| compound | space group | system | experiment | method | remark | result |
|---|---|---|---|---|---|---|
| hexagonal GaTi2As3 | P-6m2 | neutral Ga self-interstitial (Ga(i)), 24-atom cell | - | DFT-LDA | doubtful: the cells may differ in a second way, such as a distortion that only some of them made, so their differences needn't come from the stated change | density of states within about 0.4 eV of the Fermi energy 0.494 states/eV per atom |
| Sn2PbSi5 | Cm | In substituting for Pb, 1 in 4 | - | DFT-LDA | - | density of states within about 0.4 eV of the Fermi energy 0.147 states/eV per atom |
| trigonal MoNbTi2N4 | P3m1 | - | - | LAK | - | density of states within about 0.4 eV of the Fermi energy 0.372 states/eV per atom; spin polarization near the Fermi level -3.12 %; maximum local spin moment 0.546 μB |
| monoclinic HfBaGe2Cl | Cc | - | - | MS2 | - | density of states within about 0.4 eV of the Fermi energy 0.376 states/eV per atom |
| cubic PtMnSb | F-43m | - | ordered moment = 4.02 μB (for Mn, XMCD sum rules) | r²SCAN | - | density of states within about 0.4 eV of the Fermi energy 0.319 states/eV per atom; spin polarization near the Fermi level 45.41 %; maximum local spin moment 4.114 μB |
| hexagonal Ba6KRb | P-6m2 | neutral vacancy on the Ba sublattice (V(Ba)) (site 2 of 2), 24-atom cell | - | GGA-PBEsol | - | density of states within about 0.4 eV of the Fermi energy 1.633 states/eV per atom |
| cubic NiCoMnHf | F-43m | - | - | GGA-PBE | - | density of states within about 0.4 eV of the Fermi energy 0.856 states/eV per atom; spin polarization near the Fermi level -15.12 %; maximum local spin moment 3.096 μB |
| orthorhombic PtZrSi2 | Pmc21 | - | - | LAK | - | density of states within about 0.4 eV of the Fermi energy 0.420 states/eV per atom |
| SbAs2P | Pm | - | - | SCAN | - | density of states within about 0.4 eV of the Fermi energy 0.185 states/eV per atom |
| W2MoSi6 | C2/m | neutral Si vacancy (next to 2 Mo, 5 Si and 3 W), 27-atom cell | - | GGA-PBEsol | - | density of states within about 0.4 eV of the Fermi energy 0.350 states/eV per atom |
| monoclinic Pt3TaS2Se6 | Pm | S-site N (N(S)) (next to 2 Pt and 1 Ta), 1 in 6 | - | GFN1-xTB (tight binding) | - | density of states within about 0.4 eV of the Fermi energy 0.320 states/eV per atom |
| MoVS2Te2 | P3m1 | neutral Mo-on-V antisite, 24-atom cell | - | DFT-LDA | doubtful | density of states within about 0.4 eV of the Fermi energy 0.354 states/eV per atom; spin polarization near the Fermi level -18.69 % |